DFT results

Formula & Space group & System & Functional & Result & observed \\
\hline
potassium bromoplatinite (K2PtBr4) & P4/mmm, tetragonal & +2.4% equibiaxial strain in (001) & PBE & lattice constant a 7.679 Å; lattice constant c 4.426 Å; density 3.772 g/cm³; mean distance to the nearest neighbour 2.767 Å; shortest distance from Br to its first shell of neighbours 2.469 Å; longest distance from Br to its first shell of neighbours 2.469 Å & unstrained K2PtBr4 (P4/mmm): a = 7.35, c = 4.326 Å (cell quoted from ICSD 6063) \\
W3MoSe8 & Pmm2, orthorhombic & uniaxial strain ε = -1.6% along [100] & rev-vdW-DF2 & lattice constant a 3.249 Å; lattice constant b 13.11 Å; lattice constant c 5.739 Å; density 8.688 g/cm³; mean distance to the nearest neighbour 2.536 Å; shortest distance from Mo to its first shell of neighbours 2.532 Å & - \\